| compound | space group | system | observed | functional | remark | result |
|---|---|---|---|---|---|---|
| B1 CaO | - | biaxially strained by +1% in the (001) plane | unstrained CaO (Fm-3m): volume 13.97 Å³/atom (293 K, diffraction) | rigid-ion Morse (force field) | - | mean atomic volume 14 Å3/atom |
| trigonal BiNb2SbS4 | P-3m1 | - | - | DFT-PBE | - | density of states within about 0.2 eV of the Fermi energy 0.237 states/eV per atom |
| Pb2ZrTiO6 | Amm2 | - | - | DFT-PBE | - | theoretical energy band gap 2.2 eV |
| NaCl-type LaSb | - | - | - | DFT-PBEsol | - | density of states within about 0.2 eV of the Fermi energy 0.153 states/eV per atom; Fermi velocity averaged over the Fermi surface 5.153 10⁵ m/s; G_VRH 31.30 GPa; E_VRH 79.53 GPa; elastic modulus C11 145.1 GPa; elastic modulus C12 14.06 GPa |
| BaSrTiNbO6 | F-43m | - | - | DFT-PBE | doubtful: it includes the strain energy of another functional's geometry | E_form -3.0 eV/atom |
| cubic rubidium bismuth oxide RbBiO3 | Pm-3m | - | - | DFT (r2SCAN) | - | bulk modulus K 103 GPa |
| tetragonal lutetium manganese oxide LuMn2O4 | I41/a | - | - | PBE+U | - | max. atomic spin moment ms 3.500 μ_B |
| hexagonal zirconium ruthenium silicide ZrRuSi | P-62m | biaxially strained by -2% in the (0001) plane | - | DFT-PBEsol | - | density of states within about 0.2 eV of the Fermi energy 0.455 states/eV per atom |